Calculated properties

formula & symmetry & observed & functional & result \\
\hline
LaCuSe2 & P2_1/c & - & DFT (r2SCAN) & 5d orbital population per La atom (occupied states) 1.8; 4f orbital population per La atom (occupied states) 0.2; lanthanum 4f band centre (filled states only, valence band top at zero) -1.74 eV; 3d orbital population per Cu atom (occupied states) 9.8; copper 3d band centre (filled states only, valence band top at zero) -2.04 eV; 4p orbital population per Se atom (occupied states) 4.7 \\
TaVIr2 & P4/mmm & - & DFT (r2SCAN) & largest magnetic moment from the spin density integrated over an atomic sphere 1.39 μ_B \\
NaSn2Cl5 & Pnnm & - & r²SCAN+rVV10 & hull distance 0.0 meV atom⁻¹; cohesive energy 3.28 eV atom⁻¹; mass density 3.48 g/cm^3; formation energy with SOC -1.448 eV atom⁻¹ \\
CeAgAl3 & I4mm & - & DFT (r2SCAN) & average volume per atom 21 A^3/atom \\
Sc2Pd6B & P4/mmm & - & DFT (r2SCAN) & real permittivity ε′ at 633 nm 6.7; imaginary part of the dielectric function at 633 nm 33 \\
CsHgTe & Immm & - & r²SCAN with spin–orbit coupling & r²SCAN energy gap with spin-orbit interaction 0.72 eV \\
Ac3Al4Sn2 & C2/m & - & DFT (r2SCAN) & 5s orbital population per Sn atom (occupied states) 1.2; band center ε_5s − EF of occupied Sn states -8.19 eV; 5p orbital population per Sn atom (occupied states) 2.8; band center ε_5p − EF of occupied Sn states -2.89 eV \\
MoCr2PtN & P4/mmm & - & DFT (r2SCAN) & wavelength at the reflectance minimum 400 nm; reflectivity at the bottom of the spectral dip 48 % \\
BaAu2ZnSn & I-4m2 & - & DFT (r2SCAN) & average volume per atom 25 A^3/atom \\
CrRh3Ga2 & Cmmm & - & DFT (r2SCAN) & density of states at the Fermi level 0.68 per eV per atom \\
IrAsSe & P213 & IrAsSe (pyrite type, Pa-3): density 10.97 g/cm³ (298 K, X-ray density) & DFT (r2SCAN) & shear modulus G 111 GPa; tensile modulus 272 GPa; lateral contraction ratio ν 0.23; mass density 10.8 g/cm^3; bulk modulus 168 GPa; AU 0.24 \\
CuScHfS4 & Imma & - & r²SCAN with spin–orbit coupling & magnitude of the valence-band spin splitting 0.00 meV; valence-band spin-splitting coefficient α 0.00 eV Å; conduction band spin-splitting energy 0.00 meV; coefficient α of the linear-in-k spin splitting in the conduction band 0.00 eV Å \\
YAu & Cmcm & - & DFT (r2SCAN) & colour parameter L* 82; a* -5; b* (CIELAB color) 13; metric chroma C*ab 14 \\
Rb3LiPa2S6 & C2/m & - & r²SCAN+rVV10 & Bader partial charge averaged over Rb sites 0.80 e; Bader partial charge averaged over Li sites 0.92 e; Bader partial charge averaged over Pa sites 2.24 e; Bader partial charge averaged over S sites -1.30 e \\
AgCu(NH3)4(SCN)3 & C2/m & volume 12.01 Å³/atom (298 K, diffraction) & r²SCAN+rVV10 & average volume per atom 11 A^3/atom \\
U2Co2Al & P4/mbm & - & DFT (r2SCAN) & imaginary dielectric function ε2 (interband only) at 0.5 eV 111; imaginary dielectric function ε2 (interband only) at 0.75 eV 65; imaginary dielectric function ε2 (interband only) at 1 eV 54; imaginary dielectric function ε2 (interband only) at 1.25 eV 39; imaginary dielectric function ε2 (interband only) at 1.5 eV 39; imaginary dielectric function ε2 (interband only) at 2 eV 33 \\
Sc5TiN6 & C2/m & - & DFT (r2SCAN) & Bader partial charge averaged over Sc sites 1.84 e; Bader partial charge averaged over Ti sites 1.98 e; Bader partial charge averaged over N sites -1.86 e \\
Tl3Sc(BO3)2 & P-3m1 & - & DFT (r2SCAN) & average volume per atom 15 A^3/atom \\
Sr3ReH7 & P6_3/mmc & - & DFT (r2SCAN) & hole eff. mass (ab plane) 3.0 m0; c-axis hole mass mh,c 6.0 m0 \\
LaNiCu & C2/m & - & DFT (r2SCAN) & width of the hyperbolic region 0.00 eV; average interband contribution to Im(ε) in the 800–2500 nm range 39 \\
Bi2WO6 & Cmc21 & - & hybrid DFT (HSE06) & calculated min. direct gap 3.71 eV; calculated band-gap energy (incl. SOC) 3.47 eV; calculated spin-orbit-corrected direct band-gap energy 3.60 eV \\
Bi2SbTe3 & P-3m1 & - & r²SCAN+rVV10 & free-carrier plasma frequency 0.46 eV; root-mean-square Fermi velocity 3.58 ×10⁵ m/s; interconnect figure of merit ρλ 902 ×10⁻¹⁶ Ω m²; lowest plasma frequency ωp 0.31 eV; ωp,max 0.52 eV; figure of merit ρλ along the optimal transport axis 728 ×10⁻¹⁶ Ω m² \\
AmSb & Fm-3m & - & r²SCAN+rVV10 & density of states at the Fermi level 1.18 per eV per atom \\
KZnPd2F8 & P-1 & - & DFT (r2SCAN) & effective mass of electrons 5.10 m0 \\